Simulation summary

Calculations on orthorhombic NiTiSi in Pnma with HSE06 yield a volume of 12.9 Å³/atom. Experiment gives NiTiSi (Pnma) a volume of 13.19 Å³/atom (diffraction).

With HSE06, we obtain for Cu6PdLi in P4/nmm (superlattice with 2/2 periodicity) a volume of 12.5 Å³/atom.

Calculations on AuFeY2 in P4/mmm with PET-OMat-S (machine-learned potential) yield a volume of 20.9 Å³/atom.

With r²SCAN, we obtain for Sn2Au2La in P4/nmm a volume of 24.5 Å³/atom.

Calculations on RuCoCaSiGe in P4mm (superlattice with 1/1 periodicity) with SevenNet-l3i5 (machine-learned potential) yield a volume of 16.9 Å³/atom.

With PBEsol, we obtain for In4TeS in Cm (1 + 1 superlattice) a volume of 27.2 Å³/atom.

Calculations on ScCo2Ga2 in I4/mmm with PBEsol yield a volume of 14.6 Å³/atom.

Calculations on Y3Ru2Zn in P4/mmm with PET-OMAD-S (machine-learned potential) yield a volume of 20.0 Å³/atom.

With r²SCAN, we obtain for AgAu in P4/nmm (2 + 2 superlattice) a volume of 17.6 Å³/atom.

With PET-OMat-S (machine-learned potential), we obtain for ZrCeS4 in P4/mmm (superlattice with 1/1 periodicity) a volume of 22.0 Å³/atom.

Calculations on Ni3Fe2Ca in P6/mmm with r²SCAN yield a volume of 14.2 Å³/atom.

Calculations on Sc3Pt2 in P-3m1 with HSE06 yield a volume of 20.3 Å³/atom.

Calculations on KInO2 in P63/mmc with LDA yield a volume of 13.7 Å³/atom.

With rev-vdW-DF2, we obtain for InAsSSe2 in P3m1 a volume of 23.5 Å³/atom.

Calculations on Li2Au2SeS in Amm2 (1 + 1 superlattice) with r²SCAN yield a volume of 23.5 Å³/atom.

With r²SCAN, we obtain for rock-salt vanadium nitride a volume of 8.7 Å³/atom. Experiment gives it a volume of 8.82 Å³/atom (293 K, diffraction).

Calculations on NbTaTi2 in Pmm2 (superlattice with 1/1 periodicity) with r²SCAN yield a volume of 17.6 Å³/atom.

With PBEsol, we obtain for TaNbCo4 in F-43m (1 + 1 superlattice) a volume of 12.2 Å³/atom.

With PBEsol, we obtain for RhCoMoTa in Pmmm a volume of 14.0 Å³/atom.

Calculations on BeMgCa2Sb2H2 in P3m1 (superlattice with 2/2 periodicity) with TM yield a volume of 19.1 Å³/atom.

With PBEsol, we obtain for InCdPt10 in Cmmm (superlattice with 1/1 periodicity) a volume of 15.6 Å³/atom.

Calculations on Ir2TeSeF2 in P3m1 (superlattice with 2/2 periodicity) with rev-vdW-DF2 yield a volume of 17.7 Å³/atom.

Calculations on VHfS4 in P-3m1 with rVV10 yield a volume of 20.4 Å³/atom.

Calculations on 2H-tungsten ditelluride with r2SCAN+rVV10 yield a volume of 25.8 Å³/atom.